Simulation summary

The point defect Al<sub>Ga</sub> in Ga<sub>4</sub>Pt<sub>5</sub>Ba<sub>2</sub> (#69) (1 out of 12) was studied in PBEsol, where its energy of substitution equals -0.28 eV.
Within PBEsol+DMFT, Lu substituting for Ti in TiRh3 (Pm-3m) (12.5% Lu) is found to have a maximum PM-phase persistent d-shell moment of 0.097 Bohr magnetons and a largest instantaneous d-shell magnetic moment of 1.560 Bohr magnetons.
TaHfVC<sub>3</sub> (100) (#107) (4.7 Å thick) was studied in r²SCAN+rVV10, where its DOS within ~0.2 eV of E<sub>F</sub> equals 0.482 states/eV per atom.
Within LDA, the neutral point defect V<sub>Ag</sub> in Ag<sub>2</sub>PdF<sub>5</sub> (#2) (32-site supercell) is found to have a calculated energy separation between the highest filled and lowest empty states of 0.000 eV.
An isolated sheet of orthorhombic GeS (2 ML) was studied in PBE0@PBE, where its ionization potential equals 5.55 eV. Measurements on GeS (orthorhombic (GeS-type, Pnma)) find an ionisation energy of 5.7 eV (photoemission).
D019 PtCo<sub>3</sub> (0001) (#194) (6.1 Å thick) was studied in HSEsol, where its work function equals 4.85 eV.
Within r²SCAN+rVV10, the point defect Ni<sub>In</sub> (site 1 of 3) in In<sub>7</sub>Te<sub>10</sub> (#155) (1 out of 14) (remark: doubtful: the moment doesn't fit the electron count, so bands are partly filled on this k-mesh) is found to have a calculated largest energy gap near the Fermi level of 0.675 eV and a calculated energy separation between the highest filled and lowest empty states of 0.000 eV.
Within r2SCAN, ordered Hf<sub>0.5</sub>Ti<sub>1.5</sub>Al (#164) is found to have an a-axis lattice constant of 4.598 angstrom and a c of 5.654 angstrom.
SnTi<sub>3</sub>C (#221) was studied in r2SCAN, where its DOS within ~0.4 eV of E<sub>F</sub> equals 1.116 states/eV per atom, its polycrystalline shear modulus in the Voigt-Reuss-Hill approximation equals 23.15 GPa, its Hill Young's modulus E<sub>H</sub> equals 66.25 GPa, its elastic stiffness coefficient c<sub>11</sub> equals 179.4 GPa, its elastic stiffness coefficient c<sub>12</sub> equals 148.9 GPa and its elastic stiffness coefficient c<sub>44</sub> equals 30.68 GPa.
Ag<sub>3</sub>Pt<sub>2</sub> (001) (#84) (8.0 Å thick) was studied in r²SCAN+SOC, where its DOS within ~0.2 eV of E<sub>F</sub> equals 0.684 states/eV per atom.
Within r2SCAN, the point defect Mg<sub>Hf</sub> in Hf<sub>2</sub>S (#194) (1 out of 16) is found to have an a-axis lattice constant of 3.376 angstrom, a c of 11.79 angstrom, a mean distance between the dopant and its 3 nearest neighbours of 2.692 angstrom and a volumetric strain based on volume per atom of 0.079 %.
Within r²SCAN-L, Nb5Ge3 (P63/mcm) is found to have a DOS within ~0.4 eV of E<sub>F</sub> of 0.730 states/eV per atom.
Nb substituting for Ti in TiRhCu4 (F-43m) (1 in 4) was studied in r2SCAN, where its DOS within ~0.4 eV of E<sub>F</sub> equals 0.559 states/eV per atom.
Within r2SCAN, As substituting for Ti in Ti2Ag (I4/mmm) (1 in 18) is found to have a DOS within ~0.4 eV of E<sub>F</sub> of 0.784 states/eV per atom.
Within PBEsol, AgAsO<sub>3</sub> (110) (#12) (12.2 Å thick) is found to have an electron affinity of 5.53 eV.
Within PET-OMAD-S (machine-learned potential), Ga substituting for Zn in TaRh2Zn (I4/mmm) (1 in 8) is found to have an energy of substitution of -0.35 eV.